First-principles data

Crystal  Space group  System  Theory  Remark  Theoretical band gap [eV]  experimental value
TaRh2Ga  P4/mmm  on the lattice of VRh2Ga  HISS  -  0.00  -
NaAgPtF6  P312  -  HSE06  doubtful: two programs disagree under PBEsol  4.21  -
RbC2N2Br  C2/m  -2.25% (001) biaxial strain, out-of-plane dimension fixed  GW (G0W0 from HSE06)  -  8.59  -
InGaS3  Cmc21  -  HSE06+D3(BJ)  -  2.86  InGaS3 (P61): band gap 2.73 eV (imaging spectroscopic ellipsometry)
BeZn3Se3Te  R3m  -  DSH  -  2.31  -
wurtzite CdSe  -  uniaxial strain ∥ [11-20]: -1.5%  DD-r2SCANH  -  1.62  unstrained CdSe (α, P63mc): band gap 1.74 eV (298 K)
ZrNi2Si2  I4/mmm  pressure: 7.5 GPa  WC  -  0.00  -
CoSi  P21/c  -  r2SCAN  -  0.00  -
ilmenite CdSnO3  -  -2.4% biaxial strain parallel to (10-10)  HSE06  -  2.83  unstrained CdSnO3 (ilmenite, R-3): band gap 3.07 eV
Rb2NaIrO6  Fm-3m  -  mBJ  -  0.97  -
HfTi2C2N  P3m1  -  vdW-DF3-opt2  -  0.00  -
γ-GaSe  R3m  +2.4% uniaxial strain along [1-100], other dimensions held  HSE06+D3  doubtful: two programs disagree under rev-vdW-DF2  1.63  unstrained GaSe (R3m): band gap 2.1 eV (Photoluminescence)
Ir2Si3  P-3m1  -  LDA  -  0.00  -
Sc2Pd3In2  R-3m  -  PBEsol+DMFT  -  0.00  -
Ga3AlP2As2  P3m1  -  N12-SX  -  1.94  -
CsK2YNb2O8  P-3m1  -  DD-r2SCANH  -  7.75  -
SrCdC2N4  R-3m  (2,2) superlattice  MGGAC  -  3.10  -
BaF2  P63/mmc  -  PBEsol  -  5.98  BaF2 (Fm-3m): band gap 10.5 eV
Ta2WTi  Fm-3m  fixed Ta2WRu cell  PBEsol  -  0.00  -
Sc2PS  P4/mmm  -  HSE06  -  0.00  -
La2STeH2  P-3m1  -  HSE06  -  2.50  -
Cu4Cd2SiGeS8  Pm  -  DD-r2SCANH  -  2.11  -
HfZrSi  P63/mmc  -  r2SCAN  -  0.00  -
Ca2Ni4B4ON  Cmmm  -  HSE06  -  0.00  -
delafossite AgInO2  -  -  CAM-B3LYP  -  4.67  band gap 1.92 eV (α, delafossite)
Ca3GeS4  Pmm2  -  HISS  -  1.80  -
Rb2PdH6  Fm-3m  uniaxial strain ∥ [110]: +1.6%  PBEsol  -  3.41  -
BaSr2CaSe2S2  P2/m  -  r2SCAN+D3(BJ)-ATM  -  2.53  -
Rh2ZnAl  Fm-3m  -  SOGGA11  -  0.00  -
BaHfAs2O8  C2/m  fixed BaTiAs2O8 cell  PBEsol+U  -  4.34  -
SbS2  C2/m  -  rev-vdW-DF2  -  0.98  -
LiAlO2  P3m1  -  WC  -  5.71  -